We ran DFT-r2SCAN on FeCo<sub>2</sub>Si in Fm-3m and found that its average volume per atom is 11.0 A^3/atom.
We ran DFT-r2SCAN on Pt<sub>2</sub>Ac<sub>2</sub>O<sub>7</sub> in Fd-3m and found that its average volume per atom is 14.1 A^3/atom.
When CaBaSi in P4/nmm is calculated with rev-vdW-DF2, the average volume per atom is 32.6 A^3/atom.
When TaReSi4 in F222 is calculated with DFT-HSE06, the average volume per atom is 13.5 A^3/atom.
When FeB2 in P6/mmm is calculated with DFT-r2SCAN, the average volume per atom is 7.5 A^3/atom. Experimentally, it has a volume of 8.12 Å³/atom (diffraction).
When Hf<sub>5</sub>Si<sub>3</sub> in I4/mcm is calculated with DFT-PBEsol, the average volume per atom is 17.9 A^3/atom.
We ran DFT-HSE06 on PtPdAg<sub>2</sub>S<sub>4</sub> in C2/m and found that its average volume per atom is 20.7 A^3/atom.
When Sn<sub>2</sub>ZnFe<sub>3</sub> in P6/mmm is calculated with DFT-r2SCAN, the average volume per atom is 17.3 A^3/atom.
When LaNa<sub>3</sub>N in P4/nmm is calculated with DFT-r2SCAN, the average volume per atom is 29.7 A^3/atom.
When PtSbSe in P2<sub>1</sub>3 is calculated with DFT (LDA), the average volume per atom is 20.7 A^3/atom.
We ran r2SCAN+D4 on Ag<sub>2</sub>YLi<sub>2</sub>Te<sub>4</sub> in P-3m1 and found that its average volume per atom is 26.2 A^3/atom.
We ran DFT-r2SCAN on NaGeB<sub>3</sub> in R-3m and found that its average volume per atom is 12.3 A^3/atom.
We ran DFT-r2SCAN on AlGe in P-1 and found that its average volume per atom is 21.2 A^3/atom.
When Sr2AuP in Fm-3m is calculated with r2SCAN+rVV10, the average volume per atom is 26.0 A^3/atom.
We ran DFT-r2SCAN on Mn5Si3-type Zr5Si3 in P63/mcm and found that its average volume per atom is 19.3 A^3/atom. As measured, Zr5Si3 (P63/mcm) has a volume of 18.71 Å³/atom (diffraction).
When double perovskite TiCoPr<sub>2</sub>O<sub>6</sub> is calculated with r2SCAN+U, the average volume per atom is 12.2 A^3/atom.